First-principles data

- cassiterite (SnO2), (110)-oriented surface, 16.8 Å film: GGA-PBEsol E_vac − E_VBM 7.41 eV; vs measured: SnO2 (P42/mnm): ionisation energy = 8.6 eV
- (11-20) 2H-ScCuO2 surface (P63/mmc, hexagonal), 6.5 Å film: r²SCAN+D3(BJ) E_vac − E_VBM 4.32 eV
- stishovite (SiO2) (P42/mnm, tetragonal), (110)-oriented surface, 6.0 Å film: HSE06@PBE E_vac − E_VBM 9.51 eV; vs measured: SiO2 (amorphous): ionisation energy = 9.4 eV
- Hf3ZrSSe7 (Cm, monoclinic), 2D sheet, 2 layers: PW91 E_vac − E_VBM 5.54 eV
- (11-20) Al2GaP2As surface (P3m1, trigonal), 7.9 Å film: HSE06+D3(BJ) E_vac − E_VBM 5.92 eV
- layered hexagonal AlN (P63/mmc), (11-20) surface, 9.9 Å film: GGA-PBEsol E_vac − E_VBM 4.75 eV; vs measured: AlN (P63mc): ionisation energy = 9.5 eV (air-exposed epitaxial film, unchanged after sputter and anneal, synchrotron ARUPS)
- PbCdSSe (R3m), (11-20) surface, 10.4 Å film: GGA-PBEsol E_vac − E_VBM 5.21 eV
- (11-20) Al2CTe surface (R3m, rhombohedral), 3.6 Å film: HSE E_vac − E_VBM 5.50 eV
- 3R-MoTe2 (R3m), sheet, 3 layers: HSE06@PBE (remark: doubtful) E_vac − E_VBM 4.74 eV; vs measured: MoTe2 (P63/mmc): ionisation energy = 4.9 eV ((0001) face, photoemission)
- zincite (ZnO), (10-10)-oriented surface, 5.7 Å film: HSE06@PBE E_vac − E_VBM 7.39 eV; vs measured: ionisation energy = 7.82 eV ((10-10) face)
- NaBiS2 (R-3m), (11-20) surface, 16.3 Å film: r²SCAN E_vac − E_VBM 4.99 eV
- Janus SnSSe, 2D sheet, 2 layers: r²SCAN (remark: doubtful) E_vac − E_VBM 6.18 eV
- zinc-blende AlAs (F-43m), (110) surface, 8.1 Å film: rSCAN E_vac − E_VBM 5.71 eV; vs measured: AlAs (F-43m): ionisation energy = 6 eV
- (100) monoclinic Ga2O3 surface, 17.9 Å film: GGA-PBE E_vac − E_VBM 7.02 eV
- GaS, 2D sheet: GGA-PBE E_vac − E_VBM 6.27 eV
- ScCoTe (F-43m), (110) surface, 10.7 Å film: GGA-PBE E_vac − E_VBM 3.53 eV
- H2NiO2 (P-3m1), sheet, 1 layer: LDA E_vac − E_VBM 1.96 eV
- alpha-quartz GeO2 (P3221), (0001) surface, 9.5 Å film: GGA-PBE E_vac − E_VBM 8.29 eV
- Ge3Si (P3m1), (11-20) surface, 11.9 Å film, hydrogen-capped: HSE E_vac − E_VBM 4.79 eV
- Cd4HgTe5 (Imm2), (100) surface, 9.2 Å film: GGA-PBEsol E_vac − E_VBM 5.19 eV
- (11-20) TaSiC2 surface (R3m, rhombohedral), 6.4 Å film: r²SCAN E_vac − E_VBM 4.35 eV
- (100) Ga3Al2P2As3 surface (Imm2, orthorhombic), 4.0 Å film: LDA E_vac − E_VBM 5.62 eV
- alpha-GeSe (Pnma), sheet, 2 layers: r²SCAN E_vac − E_VBM 4.69 eV; vs measured: GeSe (orthorhombic layered, Pnma): ionisation energy = 5.48 eV (XPS)
- PbSiGe2 (R3m), (11-20) surface, 4.2 Å film: GGA-PBEsol E_vac − E_VBM 4.71 eV